Simulation summary

SevenNet-0 (machine-learned potential) gives intermetallic TiCoPtAl in Pmma, no. 51 (+1.5% strain applied along the [010] axis) a volume of 14.1 Å³/atom.
r2SCAN gives intermetallic MgRh6Pt in C2/m, no. 12 (under 5 GPa pressure) a volume of 13.9 Å³/atom.
r²SCAN+D3(BJ) gives V2Se3 in C2/m (-0.8% uniaxial strain along [010]) a volume of 19.3 Å³/atom.
PET-OMat-S (machine-learned potential) predicts that intermetallic CrCu3 in Pmmn, no. 59 (+2% biaxial strain parallel to (001)) has a volume of 12.9 Å³/atom.
PET-MAD-S 1.6 (machine-learned potential) gives scandium indium aluminum nitride (Sc2In3AlN6) in P3m1, no. 156 (+2.4% biaxial strain parallel to (0001)) a volume of 11.8 Å³/atom.
GFN1-xTB (tight binding) predicts that CGeSi3 in C2/m, no. 12 (under 4 GPa pressure) has a volume of 17.1 Å³/atom.
PBEsol gives intermetallic GaFe in Pm-3m, no. 221 a volume of 11.6 Å³/atom. In the lab, GaFe (R-3m) shows a volume of 13.33 Å³/atom (diffraction).
LDA predicts that BaCa2NP in P4/mmm, no. 123 has a volume of 23.2 Å³/atom.
PBEsol predicts that intermetallic Sr6Pt2Au in P-31m, no. 162 (-2.4% biaxial strain parallel to (0001)) has a volume of 36.5 Å³/atom.
r2SCAN gives Li6LaSc in P4/mmm a volume of 22.9 Å³/atom.
HSE06 predicts that magnesium titanium oxide (Mg2TiO4) in Imma, no. 74 (-1.6% biaxial strain parallel to (010)) has a volume of 10.4 Å³/atom.
SevenNet-0 (machine-learned potential) gives intermetallic Hf2Rh in I4/mmm, no. 139 a volume of 18.9 Å³/atom.
rVV10 gives Mg2ScAs2 in P-3m1 (-2% biaxial strain in the (10-10) plane) a volume of 20.9 Å³/atom.
HSE06 predicts that tin platinum sulfide (SnPtS4) in Pma2, no. 28 has a volume of 21.9 Å³/atom.
LDA gives intermetallic Co2NiSn in P4/mmm, no. 123 a volume of 12.0 Å³/atom.
PBEsol predicts that Ga6AlN2Sb5 in Cm has a volume of 22.4 Å³/atom.
PET-OMat-S+D3(BJ) (machine-learned potential) predicts that HfSSe in C2/m, no. 12 (under 1.5 GPa pressure) has a volume of 22.2 Å³/atom.
MACE-MPA-0 (machine-learned potential) predicts that yttrium lutetium niobium oxide (YLu2NbO7) in Cmcm, no. 63 has a volume of 13.0 Å³/atom.
PBEsol predicts that ordered In0.5Ga0.5P0.5Sb0.5 in R3m, no. 160 (-3% strain applied along the [11-20] axis) has a volume of 26.7 Å³/atom.
PBEsol predicts that SiGeO4 in P21 has a volume of 14.7 Å³/atom.
PBEsol gives CsMoSeO6 in P312, no. 149 a volume of 16.9 Å³/atom.
MACE-MPA-0 (machine-learned potential) predicts that A15 Cr3Ge has a volume of 12.1 Å³/atom.
PBEsol gives CoGeF4 in C2/c, no. 15 (under 3 GPa pressure) a volume of 12.1 Å³/atom.
rev-vdW-DF2 predicts that Al2Si4Se11 in P-1, no. 2 has a volume of 27.7 Å³/atom.
r2SCAN gives Sc5Sb4Se in I4/m (-0.75% uniaxial strain along [100]) a volume of 24.4 Å³/atom.
rev-vdW-DF2 gives Hf2SnS5Se in P3m1 (+3% biaxial strain in the (0001) plane) a volume of 23.7 Å³/atom.
CHGNet 0.3.0 (machine-learned potential) predicts that Sr3NiN2O in P4/mmm, no. 123 (+1.5% biaxial strain parallel to (001)) has a volume of 18.7 Å³/atom.
PET-MAD-S 1.6+D3(BJ) (machine-learned potential) gives Ag2ZnSnSTe3 in Cm (-1% biaxial strain in the (001) plane) a volume of 28.8 Å³/atom.
vdW-DF3-opt2 gives Nb2CSe2 in P-3m1, no. 164 a volume of 17.2 Å³/atom.
PBEsol gives ZrMoCN in R3m, no. 160 a volume of 11.1 Å³/atom.
PET-MAD-S 1.6 (machine-learned potential) gives intermetallic PtPd2Mg in P4/mmm, no. 123 a volume of 15.2 Å³/atom.
r²SCAN+rVV10 gives intermetallic Ti2NiZn5 in I4/mmm, no. 139 (-0.5% biaxial strain parallel to (110)) a volume of 13.7 Å³/atom.